Within PBEsol, Cd2SSe (P3m1) (+1.5% uniaxial strain along [11-20]) is found to have a theoretical smallest direct gap of 0.595 eV.

Within PBE+D4, Mg₃Zn₂O₅ (C2/m, No. 12) ((001)-plane biaxial strain: +1.6%) is found to have a theoretical smallest direct gap of 2.596 eV.

Within PBE+rVV10L, CaSrHf₂O₆ (Pmm2, No. 25) is found to have a theoretical smallest direct gap of 4.080 eV.

Within PBE, ZrGeO₄ (P2₁/c, No. 14) is found to have a theoretical smallest direct gap of 2.388 eV.

Pb2SnTiO6 (P4/mmm) was studied in revPBE, where its theoretical smallest direct gap equals 1.772 eV.

Within HSE06, Sn₂ZrTiO₄S₂ (I4mm, No. 107) is found to have a theoretical smallest direct gap of 1.796 eV.

Within PBE, Pb₂HfTiO₆ (P4/mmm, No. 123) is found to have a theoretical smallest direct gap of 1.537 eV.

Within HSE06@PBE, In3GaTe2Se2 (P3m1) (-1% biaxial strain in the (0001) plane) is found to have a theoretical smallest direct gap of 0.999 eV.

MgZnGe₂O₆ (R3, No. 146) (ε = -2.4% along [112̄0], all other strain components zero) was studied in HSE06@PBE, where its theoretical smallest direct gap equals 5.146 eV.

MgCd₂HgS₄ (Cm, No. 8) was studied in HSE06@PBE, where its theoretical smallest direct gap equals 2.034 eV.

Within HSE06, CdCrO₄ (I4₁/amd, No. 141) is found to have a theoretical smallest direct gap of 3.505 eV.

Within HSE06, AlBN₂ (P3m1, No. 156) is found to have a theoretical smallest direct gap of 6.311 eV.

Within HSE06@PBE, zinc-blende SiGe is found to have a theoretical smallest direct gap of 2.771 eV.

Ge₇Si₃ (R3m, No. 160) (under an applied pressure of 2 GPa) was studied in LDA, where its theoretical smallest direct gap equals 0.825 eV.

Within LDA, Cs₂PtC₂ (P3̄m1, No. 164) is found to have a theoretical smallest direct gap of 1.261 eV.

Within GLLB-SC, rutile-type SiO₂ (under an applied pressure of 9 GPa) is found to have a theoretical smallest direct gap of 8.780 eV. When SiO2 (P42/mnm) at ambient pressure is measured, the optical gap is 8.75 eV (single crystal, 290 K, optical absorption threshold).

tetragonal BaO₂ was studied in PBEsol, where its theoretical smallest direct gap equals 2.129 eV.

Within HSE06, ZrPCl (P3m1, No. 156) is found to have a theoretical smallest direct gap of 2.653 eV.

Within GW (G₀W₀@PBE), SnSiO₄ (Cmmm, No. 65) (under an applied pressure of 8 GPa) is found to have a theoretical smallest direct gap of 4.260 eV.

B₆P₅N (Cm, No. 8) (+3% shear, axes [100] and [010]) was studied in HSE06@PBE, where its theoretical smallest direct gap equals 2.674 eV.

GeSi₇C₈ (R3m, No. 160) was studied in HSE06, where its theoretical smallest direct gap equals 3.769 eV.

alpha-Cs₃Sb₂Cl₉ (P321, No. 150) was studied in PBE0@PBE, where its theoretical smallest direct gap equals 3.867 eV. In the lab, Cs3Sb2Cl9 (orthorhombic beta phase, Pnma) shows an optical gap of 2.86 eV (UV-vis absorption).

Within PBE+D3(BJ), ScAl₂B₃N₆ (Amm2, No. 38) (fixed GaAl₂B₃N₆ cell) is found to have a theoretical smallest direct gap of 2.101 eV.

Within PBE+SOC, Si is found to have a theoretical smallest direct gap of 2.496 eV. In experiments on Si (Fd-3m), the smallest direct gap is 3.38 eV (298 K, approximate, transition at zone centre, electromodulation reflectance).

sulvanite Cu₃NbS₄ (P4̄3m, No. 215) was studied in r2SCAN, where its theoretical smallest direct gap equals 2.283 eV.

Ta₃SbN₄O₄ (Cm, No. 8) was studied in PBE, where its theoretical smallest direct gap equals 2.467 eV.

Within HSE06@PBE, MgZnSn₂O₆ (R3, No. 146) is found to have a theoretical smallest direct gap of 3.903 eV.

LaCuZr₂O₆ (P4/mmm, No. 123) was studied in PBEsol, where its theoretical smallest direct gap equals 1.023 eV.

Rb₅Cl₄I (P4/mmm, No. 123) was studied in SCAN, where its theoretical smallest direct gap equals 4.403 eV.

CsCl-type TlBr (Pm3̄m, No. 221) was studied in PBE, where its theoretical smallest direct gap equals 1.996 eV. Measurements on it find a smallest direct gap of 3.05 eV (optical).

Within r2SCAN, AlB₂N₂P (Cm, No. 8) is found to have a theoretical smallest direct gap of 2.178 eV.

SnHfSiO₆ (P2, No. 3) was studied in PBE0@PBE, where its theoretical smallest direct gap equals 5.888 eV.